C12H9BrO (Cc): theory against experiment

Volume. Measurements give 11.15 Å³/atom (150 K, diffraction). Calculations give 10.55 Å³/atom with r2SCAN+rVV10.